Simulation summary

formula; symmetry; case; theory; remark; result; measured
MgZnTe2; R3m; (11-20) surface, 4.4 Å film; HSE06@PBE; -; conduction band minimum below the vacuum level 2.76 eV; -
hexagonal barium silicide (BaSi₂); P6/mmm; -; DFT (PBE); doubtful: it includes the strain energy of another functional's geometry; E_f -0.32 eV/atom; BaSi2 (Pnma): formation enthalpy -36.6 kcal/mol (298 K)
rhombohedral NiCo(101̄0); R3̄m; 4.9 Å film; DFT (PBEsol); -; work function 4.76 eV; -
ullmannite (nickel antimonide sulfide); -; (001) face, 5.9 Å film; DFT (PBE); -; DOS near E_F (about ±0.2 eV) 0.628 states/eV per atom; -
InAl2P3; Cmc21; (100) surface, 6.0 Å film; rev-vdW-DF2; -; conduction band minimum below the vacuum level 4.55 eV; -
tetragonal Re₂GaCsO₆; P4/mmm; N incorporated on the O sublattice (N_O) (4-fold site), 8.33% N; DFT (PBEsol); -; "a 5.921 angstrom; unit cell dimension c 3.801 angstrom; average nearest-neighbor distance at the 2-coordinate dopant site 1.850 angstrom; change in cell volume per atom -0.021 %"; -
PbSiO4; Pmn21; -; AM05; -; E_f -1.49 eV/atom; -
vacancy-ordered double perovskite cesium hexaiodozirconate(111); -; 6.7 Å film; r2SCAN meta-GGA; -; surface energy γ 0.06 J m⁻²; -
hexagonal AlCrNbC; P6₃mc; Cl incorporated on the C sublattice (Cl_C), 1 in 8; DFT-LDA; -; "a 3.006 angstrom; unit cell dimension c 12.95 angstrom; average nearest-neighbor distance at the 6-coordinate dopant site 2.313 angstrom; change in cell volume per atom 2.650 %"; -
monoclinic Al₄PAsSb₂(010); Cm; 8.3 Å film; DFT-LDA; -; conduction band minimum below the vacuum level 4.21 eV; -
orthorhombic ZnMg₅O₆; Cmmm; Bi incorporated on the Mg sublattice (Bi_Mg) (site 2 of 3), 1 in 10; DFT (PBEsol); -; ΔE_sub 7.70 eV; -
vacancy-ordered double perovskite cesium hexachlorostannate(IV); Fm3̄m; neutral Cl monovacancy (V_Cl), 36-atom cell; DFT (PBEsol); doubtful; total spin magnetic moment of the cell 0.999 μ_B; -
tetragonal Hf₃CN₂; I4/mmm; neutral N on the C site (N_C), 30-atom cell; PW91; -; DOS near E_F (about ±0.4 eV) 0.239 states/eV per atom; -
MnP-type nickel monogermanide; -; -; DFT-LDA; -; cell volume per atom 12.8 A^3/atom; volume 13.40 Å³/atom (diffraction)
rhombohedral BFO; R3c; Co incorporated on the Fe sublattice (Co_Fe), 1 in 6; DFT (PBE); -; "a 5.609 angstrom; unit cell dimension c 13.96 angstrom; average nearest-neighbor distance at the 6-coordinate dopant site 2.058 angstrom; change in cell volume per atom -0.719 %"; -
trigonal Ga₂TeSe; P3m1; -; PBE+D3; -; m_h* (harmonic average over directions) 0.116 m_0; -